Simulation summary

We ran r²SCAN on Th5Ni4B5C5 in P4/n (no spin) and found that its formation energy from the elements is -0.52 eV atom⁻¹.

When BaYb3Si5 in Cmcm is calculated with r2SCAN+rVV10, the density ρ is 6.60 g/cm^3, the energy relative to competing phases is 50 meV atom⁻¹, the cohesive energy (E_coh) is 4.29 eV atom⁻¹ and the electronic DOS g(E_F) is 0.75 per eV per atom.

When AgBiSbTe₄ in R3m is calculated with r2SCAN+D4, the calculated band gap E_g is 0.00 eV.

When GaO(OH) in Cmc21 is calculated with HSE, the calculated band gap E_g is 5.11 eV. In the lab, GaO(OH) (α, Pnma) shows an optical gap of 5.27 eV (direct allowed transition, sol-gel dip-coated film on quartz, UV-VIS absorption).

When polar HfO₂ with a vacant four-coordinated site next to titanium and scandium at a relative chemical potential Δμ(O) of −4.5 eV is calculated with VASP (HSE06 single points, Freysoldt) (remark: Fermi level 2 eV below the conduction edge), the formation energy of the defect is 2.09 eV.

We ran r²SCAN on ScAgPb in P6₃mc and found that its calculated band gap E_g is 0.00 eV.

When Ba₄AuGaSn₂ in Amm2 is calculated with r2SCAN+rVV10, the density ρ is 5.96 g/cm^3, the energy relative to competing phases is 98 meV atom⁻¹, the cohesive energy (E_coh) is 3.53 eV atom⁻¹ and the electronic DOS g(E_F) is 0.74 per eV per atom.

We ran r²SCAN on Ba₂Be₄Al₂O₉ in P6̄2c and found that its formation energy from the elements is -3.05 eV atom⁻¹.

We ran r²SCAN on Ba₄RhPdAg₂ in Pm and found that its net magnetization is 0.00 Bohr magnetons per atom.

When ScRhSi in Pnma is calculated with r²SCAN, the formation energy from the elements is -1.17 eV atom⁻¹.

When BaCrO₄ in I4̄2m is calculated with r2SCAN+rVV10, the volume per atom is 17.1 Å³ per atom. Measurements on BaCrO4 (Pnma) find a volume of 15.38 Å³/atom (diffraction).

We ran r2SCAN+rVV10 on a (101̄4)-oriented V₂CN surface in R3̄m and found that its vacuum work function is 4.04 eV.

We ran GGA-PBEsol on PON in I2₁2₁2₁ and found that its net magnetization is 0.00 Bohr magnetons per atom.

We ran TASK on ZnAl₂Rh₂O₇ in R3m and found that its calculated difference between the minimum direct gap and the fundamental gap with the TASK functional is 0.23 eV.

When a (001)-oriented KRh₂As₂ surface in I4/mmm (alternative termination) is calculated with GGA-PBE, the surface energy is 0.42 J/m2.

We ran r²SCAN on Mg₂TiNi₂ in P4/mmm and found that its calculated band gap E_g is 0.00 eV.

When TaReO₆ in C2/m is calculated with r2SCAN+rVV10, the formation energy from the elements is -2.27 eV atom⁻¹.

We ran r²SCAN on K₂TaAsO₆ in Fm3̄m and found that its density ρ is 6.28 g/cm^3 and its cohesive energy (E_coh) is 5.11 eV atom⁻¹.

We ran HSE on Cs2CaF4 in I4/mmm and found that its calculated lowest direct bandgap is 8.47 eV.

We ran r2SCAN+D4 on LaOBr in Cmcm and found that its volume per atom is 25.1 Å³ per atom. As measured, LaOBr (P4/nmm) has a volume of 21.07 Å³/atom (diffraction).

When russellite Bi₂WO₆ is calculated with r²SCAN, the volume per atom is 13.9 Å³ per atom. Experiment gives it a volume of 13.53 Å³/atom (296 K, diffraction).

When KBaSrPt in P3m1 is calculated with r2SCAN+rVV10, the density ρ is 3.93 g/cm^3, the energy relative to competing phases is 26 meV atom⁻¹, the cohesive energy (E_coh) is 3.27 eV atom⁻¹ and the electronic DOS g(E_F) is 0.49 per eV per atom.

We ran r²SCAN on LiEr₂NS₂ in P3̄m1 and found that its area-weighted mean surface energy from the Wulff construction is 0.61 J/m2, its fraction of the Wulff shape covered by the predominant {hkl} family is 60 %, its equilibrium crystal shape (ECS) flatness is 1.48, its elongation of the equilibrium crystal habit is 1, its Wulff shape sphericity Ψ is 0.86 and its 5 nm particle formation energy is -1.929 eV atom⁻¹.

When Th5O8Te2 in I4/mmm is calculated with r2SCAN+rVV10, the formation energy from the elements is -3.72 eV atom⁻¹.

When the (001) surface of La2AsTe in P4/mmm is calculated with GGA-PBE, the surface energy is 0.42 J/m2.

We ran r2SCAN+rVV10 on cubic perovskite CsSrBr₃ and found that its density ρ is 3.70 g/cm^3, its energy relative to competing phases is 44 meV atom⁻¹ and its cohesive energy (E_coh) is 3.69 eV atom⁻¹.

We ran r²SCAN on SrAgSF in P4/nmm and found that its average sound velocity v_m is 2.68 km/s, its maximum speed of sound in any direction is 4.73 km/s, its min. single-crystal sound speed (all directions) is 2.11 km/s, its polycrystalline specific acoustic impedance ρv_L is 24.1 MRayl and its Cahill's glass limit of the phonon thermal conductivity at 300 K is 0.68 W m⁻¹ K⁻¹.

When defect chalcopyrite ZnGa2Se4 in I-4 is calculated with r2SCAN+rVV10, the net magnetization is 0.00 Bohr magnetons per atom.

When a (001)-oriented BaSrAgSi surface in Pmmn is calculated with GGA-PBE, the surface energy is 0.21 J/m2.

When LaNiC₂ in Amm2 is calculated with r²SCAN, the volume per atom is 13.9 Å³ per atom.

When LaSBr in R-3m is calculated with r2SCAN+rVV10, the calculated lowest direct bandgap is 3.24 eV.

When the H₃CO–Si–Si(O)(O)–OCH₃ surface dimer under −1% strain is calculated with Quantum ESPRESSO (PBE, equivalent core), the O(1s) core-electron binding energy shift is 0.04 eV and the right-atom Si 2p core level shift is 3.02 eV.